Simulation summary

monoclinic Al₃PAsSb (Cm), at the lattice parameters of Ga₃PAsSb / DFT (PBEsol) / calculated lowest direct band-gap energy E_dir: 0.719 eV
pre-perovskite lead titanium oxide (I4/m), +2% biaxial strain parallel to (001) / CHGNet 0.3.0 (machine-learned potential) / E_strained − E_unstrained: 1.936 meV atom⁻¹ / direction-averaged in-plane stress σ_ip (positive for tension): 0.962 GPa
rock-salt potassium fluoride, +3.6% equibiaxial strain in (111), other strain components zero / PBE0 / calculated E_g: 8.36 eV [expt.: unstrained KF (Fm-3m): band gap = 10.9 eV]
BiPF10 (P-1) / PBE+D3 / electron effective mass: 1.73 m_0
trigonal VGaRb₄F₁₂ (P3̄m1), ε_[0001] = +1.5%, uniaxial / DFT (PBEsol) (remark: doubtful) / average ε_∞: 2.243
tetragonal AlFeLa₂O₆ (P4/mmm), at a pressure of 3 GPa / RPBE+U / magnetic moment per atom: 0.50 Bohr magnetons per atom
orthorhombic Ag₂FBr (Amm2), at a pressure of 12 GPa / DFT (PBEsol) / average DOS within approximately ±0.2 eV of the Fermi level: 0.047 states/eV per atom
CoPt2Fe (R-3m) / EAM (force field) / stiffness matrix element C44: 50.82 GPa / Poisson's ratio from the Hill-averaged bulk and shear moduli: 0.377 / longitudinal sound speed in the polycrystalline material: 4.237 km s⁻¹ / S-wave velocity of the polycrystalline material: 1.880 km s⁻¹ / Debye temperature derived from elastic moduli: 270.2 K
orthorhombic diindium tritelluride (Imm2), ε_[001] = +2%, uniaxial / PET-OMAD-S (machine-learned potential) / cell volume per atom: 35.0 Å³/atom [expt.: unstrained In2Te3 (F-43m): volume = 35.18 Å³/atom (diffraction)]
orthorhombic ordered Cd₀.₅Zn₀.₅Te (Pmn2₁), +1% biaxial strain parallel to (001) / MACE-MPA-0 (machine-learned potential) / E_strained − E_unstrained: 1.639 meV atom⁻¹ / direction-averaged in-plane stress σ_ip (positive for tension): 0.781 GPa
orthorhombic HfSi₅C₄Ge₂ (Pmm2), -1.6% biaxial strain parallel to (100) / DFT (PBE) / distance from germanium to the furthest atom in its first coordination sphere: 2.385 Å / out-of-plane strain normal to (100): 1.181 %
CdZnGa4O8 (C2/m), +1% biaxial strain in the (001) plane, other dimensions held / DFT (PBE) / E_strained − E_unstrained: 2.391 meV atom⁻¹ / direction-averaged in-plane stress σ_ip (positive for tension): 3.669 GPa
rhombohedral ordered In₀.₅GaAl₀.₅O₃ (R3), +2% biaxial strain parallel to (0001) / DFT (PBE) / out-of-plane strain normal to (0001): -1.348 %
cubic rubidium cadmium trichloride, at the lattice parameters of CsCdCl₃ / PET-OMAD-S (machine-learned potential) / min. optical phonon freq. at Γ (imag. as negative): 25.83 1/cm
tetragonal CdTeMoO₆ (P4̄2₁m), +2% equibiaxial strain in (001), other strain components zero / PBE+D3(BJ) / min. optical phonon freq. at Γ (imag. as negative): 38.40 1/cm
PbGeSiN4 (Pm) / MACE-MPA-0 (machine-learned potential) (remark: without LO-TO splitting) / maximum zone-center phonon frequency (no LO-TO splitting): 791 1/cm